Relaxed structures from a DFT study of Ca on Pb's site in Pb2ZrTiO6 (R3m)

They can include metastable forms and reference structures, such as a clean host or a free molecule. Learned potentials proposed many of the starting structures, and made any amorphous part.

A periodic cell (1 Ca, 36 O, 11 Pb, 6 Ti and 6 Zr atoms), relaxed in DD-RSH-CAM:
60
Lattice="5.7339 -6.621 -4.7477 -2.867 8.2762 -4.7477 5.7339 6.621 4.7477" pbc="T T T"
Pb 2.876 1.66 -9.482
O 4.213 2.441 -7.635
Pb 2.91 4.926 -7.116
Ti 2.87 1.642 -6.244
O 1.446 5.803 -5.352
O 5.725 -1.677 -5.329
O 4.271 0.823 -5.33
O 2.87 3.286 -5.317
O 4.333 5.765 -5.315
O 7.174 5.787 -5.347
Pb 2.919 -1.627 -4.726
Pb 5.705 3.298 -4.723
Pb 2.896 8.272 -4.723
Zr 5.784 -0.019 -3.864
Zr 8.581 4.96 -3.86
Zr 2.864 4.952 -3.849
O 7.247 -0.901 -2.853
O 4.174 -0.76 -2.893
O 5.598 1.733 -2.89
O 4.323 4.023 -2.866
O 1.321 4.099 -2.887
O 7.058 4.053 -2.901
O 2.877 6.709 -2.877
O 8.599 6.714 -2.886
O 1.533 9.045 -2.88
O 4.238 9.047 -2.886
O 7.249 9.05 -2.877
Ca 3.117 1.515 -2.363
Pb 8.706 1.718 -2.382
Pb 0.004 6.603 -2.384
Pb 5.712 6.659 -2.382
Ti 2.876 -1.649 -1.476
Ti 8.606 -1.646 -1.48
Ti 0.089 3.277 -1.495
Ti 5.735 3.294 -1.479
Ti 2.864 8.279 -1.49
O 2.894 -0.018 -0.571
O 8.619 -0.027 -0.568
O 10.077 2.446 -0.598
O 1.471 2.471 -0.622
O 4.335 2.463 -0.566
O 7.17 2.469 -0.604
O 5.709 4.949 -0.585
O 7.185 7.448 -0.574
O 1.435 7.46 -0.575
O 4.297 7.465 -0.59
O 2.873 9.925 -0.599
O 4.321 12.414 -0.585
Pb 2.93 4.929 0.025
Pb 5.71 9.935 0.017
Zr 2.887 1.635 0.866
Zr 8.616 1.669 0.884
Zr 5.763 6.619 0.891
O 2.886 3.398 1.848
O 8.637 3.435 1.842
O 5.747 8.381 1.846
O 4.23 5.741 1.866
O 7.282 5.803 1.877
O 4.344 10.677 1.853
Pb 5.714 3.314 2.365

A periodic cell (36 O, 12 Pb, 6 Ti and 6 Zr atoms), relaxed in HSE06 with forces of up to 0.11 eV/Å left:
60
Lattice="5.7339 -6.621 -4.7477 -2.867 8.2762 -4.7477 5.7339 6.621 4.7477" pbc="T T T"
O 4.207 2.472 -7.664
Ti 2.837 1.619 -6.262
O 4.29 0.833 -5.351
O 2.894 3.305 -5.357
O 4.298 5.79 -5.35
O 5.706 -1.659 -5.349
O 1.404 5.788 -5.334
O 7.143 5.805 -5.324
Pb 5.641 3.254 -4.775
Zr 5.716 -0.034 -3.897
Zr 8.544 4.923 -3.896
Zr 2.828 4.955 -3.898
O 4.18 -0.882 -2.901
O 7.235 -0.848 -2.9
O 5.671 1.741 -2.901
O 1.338 4.076 -2.894
O 4.355 4.089 -2.921
O 7.055 4.079 -2.876
O 2.914 6.716 -2.9
O 8.666 6.711 -2.909
O 7.262 9.038 -2.889
O 1.543 9.069 -2.878
O 4.228 9.076 -2.919
Pb 5.821 -3.408 -2.457
Pb 8.608 1.479 -2.484
Pb -0.154 6.461 -2.481
Pb 2.927 1.673 -2.433
Pb 5.618 6.597 -2.438
Ti 2.891 -1.661 -1.507
Ti 8.616 -1.712 -1.509
Ti -0.008 3.259 -1.51
Ti 5.76 3.292 -1.508
Ti 2.81 8.247 -1.501
O 2.835 -0.004 -0.59
O 8.563 -0.004 -0.609
O 1.397 2.483 -0.593
O 4.264 2.496 -0.604
O 7.11 2.486 -0.566
O 10.02 2.494 -0.596
O 5.69 4.962 -0.597
O 4.294 7.449 -0.61
O 7.181 7.437 -0.586
O 2.918 9.932 -0.594
O 4.297 12.43 -0.598
O 1.47 7.461 -0.544
Pb 0.088 -0.054 -0.038
Pb 5.802 -0.016 -0.026
Pb 2.866 4.934 -0.037
Pb 8.589 4.927 -0.016
Pb 5.667 9.91 -0.03
Zr 8.65 1.619 0.846
Zr 2.909 1.63 0.869
Zr 5.732 6.603 0.855
O 2.82 3.414 1.843
O 8.545 3.389 1.844
O 7.217 5.727 1.847
O 4.167 5.794 1.846
O 5.658 8.378 1.844
O 4.397 10.787 1.836
Pb 5.901 3.241 2.284

A periodic cell (36 O, 12 Pb, 6 Ti and 6 Zr atoms), relaxed in DD-RSH-CAM with forces of up to 0.13 eV/Å left:
60
Lattice="5.7339 -6.621 -4.7477 -2.867 8.2762 -4.7477 5.7339 6.621 4.7477" pbc="T T T"
O 4.21 2.47 -7.677
Pb 2.969 4.855 -7.186
Ti 2.832 1.609 -6.268
O 5.696 -1.67 -5.358
O 4.284 0.826 -5.36
O 2.898 3.295 -5.368
O 4.307 5.778 -5.364
O 1.409 5.785 -5.345
O 7.15 5.802 -5.334
Pb 5.622 3.24 -4.761
Pb -2.768 8.217 -4.772
Zr 5.717 -0.043 -3.894
Zr 8.532 4.913 -3.896
Zr 2.821 4.952 -3.895
O 4.176 -0.886 -2.909
O 7.239 -0.859 -2.911
O 5.672 1.734 -2.911
O 1.328 4.074 -2.906
O 4.342 4.073 -2.931
O 7.046 4.072 -2.883
O 2.921 6.713 -2.907
O 8.673 6.705 -2.919
O 7.271 9.027 -2.9
O 1.552 9.061 -2.887
O 4.237 9.07 -2.933
Pb 8.604 1.485 -2.456
Pb -0.172 6.448 -2.462
Pb 2.928 1.677 -2.411
Pb 5.604 6.604 -2.416
Ti 2.903 -1.662 -1.509
Ti 8.619 -1.716 -1.511
Ti -0.008 3.251 -1.513
Ti 5.761 3.292 -1.513
Ti 2.801 8.243 -1.504
O 2.834 -0.013 -0.595
O 8.566 -0.012 -0.621
O 1.398 2.48 -0.608
O 4.27 2.482 -0.614
O 7.112 2.477 -0.586
O 10.029 2.477 -0.61
O 5.686 4.952 -0.606
O 4.291 7.445 -0.621
O 7.182 7.431 -0.6
O 1.471 7.451 -0.556
O 2.916 9.924 -0.605
O 4.307 12.42 -0.614
Pb 5.815 -0.011 -0.009
Pb 2.868 4.93 -0.014
Pb 8.586 4.927 0.003
Pb 5.655 9.911 -0.014
Zr 8.66 1.617 0.849
Zr 2.918 1.624 0.873
Zr 5.731 6.604 0.856
O 2.827 3.409 1.838
O 8.55 3.385 1.834
O 7.216 5.718 1.833
O 4.17 5.786 1.836
O 5.664 8.377 1.838
O 4.391 10.776 1.823
Pb 5.906 3.254 2.308
